First-principles data

Q: What does r2SCAN+rVV10 give for Hf3 Na1 S6 (C2/m, no. 12)?
A: The volume per atom is 23 Å3/atom.

Task: estimate the DFT-r2SCAN result for lanthanum nickel carbide (Amm2, no. 38).
Answer: volume per atom 14 Å3/atom

Task: estimate the DFT-r2SCAN result for Mg1 Nb4 O10 (P1, no. 1).
Answer: volume per atom 12 Å3/atom

Q: What does r2SCAN+D4 give for hafnium pentatelluride (Cmcm, no. 63)?
A: The volume per atom is 34 Å3/atom.
Experiment gives it a volume of 32.95 Å³/atom (diffraction).

Task: estimate the DFT-HSE06 result for BaCu2O2 (I41/amd).
Answer: volume per atom 17 Å3/atom
Measurements on it find a volume of 16.48 Å³/atom (diffraction).

Q: What does DFT-r2SCAN give for Rb1 Sn3 (P63/mmc, no. 194)?
A: The volume per atom is 37 Å3/atom.

Q: What does DFT-r2SCAN give for Ru1 Ti3 (Fm-3m, no. 225)?
A: The volume per atom is 16 Å3/atom.

Q: What does DFT-HSE06 give for Ca1 Mo1 N3 (C2/m, no. 12)?
A: The volume per atom is 14 Å3/atom.

Task: estimate the HSEsol result for CsErSe2 (R-3m).
Answer: volume per atom 31 Å3/atom

Q: What does DFT-r2SCAN give for N2 O1 Zr6 (P42/mnm, no. 136)?
A: The volume per atom is 16 Å3/atom.

Task: estimate the r2SCAN+D4 result for N2 Ti4 Zr1 (R-3m, no. 166).
Answer: volume per atom 14 Å3/atom

Task: estimate the DFT-r2SCAN result for Sc3MoN4 (I-43m).
Answer: volume per atom 11 Å3/atom

Q: What does DFT-r2SCAN give for Cu2 Mn1 Te4 Zn1 (I-42m, no. 121)?
A: The volume per atom is 27 Å3/atom.

Task: estimate the DFT-r2SCAN result for Sc3 Se2 Te2 (C2/m, no. 12).
Answer: volume per atom 25 Å3/atom

Task: estimate the r2SCAN+rVV10 result for Cu1 In3 Sb2 Te2 (P-4m2, no. 115).
Answer: volume per atom 32 Å3/atom

Task: estimate the DFT-r2SCAN result for Ba5 I4 Si1 (I4/m, no. 87).
Answer: volume per atom 43 Å3/atom

Q: What does DFT-r2SCAN give for Cd4GeSe6 (Cc)?
A: The volume per atom is 27 Å3/atom.
Measurements on it find a volume of 26.27 Å³/atom (293 K, diffraction).

Task: estimate the DFT-HSE06 result for Cu1 Ga1 S1 Te1 (Cc, no. 9).
Answer: volume per atom 23 Å3/atom

Task: estimate the optB86b-vdW result for Nb3MoTe8 (Pm).
Answer: volume per atom 26 Å3/atom

Q: What does DFT-r2SCAN give for Mg2HgZnS4 (Pmn21)?
A: The volume per atom is 23 Å3/atom.

Q: What does DFT-r2SCAN give for Se7 Sn5 (P21/m, no. 11)?
A: The volume per atom is 33 Å3/atom.

Task: estimate the r2SCAN+rVV10 result for germanium selenide (Cmcm, no. 63).
Answer: volume per atom 26 Å3/atom
As measured, GeSe (Pnma) has a volume of 22.91 Å³/atom (diffraction).

Q: What does r2SCAN+rVV10 give for Cs1 Pd2 Sb1 (P63/mmc, no. 194)?
A: The volume per atom is 29 Å3/atom.

Q: What does DFT-r2SCAN give for CuAl3Sb2Te2 (P-4m2)?
A: The volume per atom is 28 Å3/atom.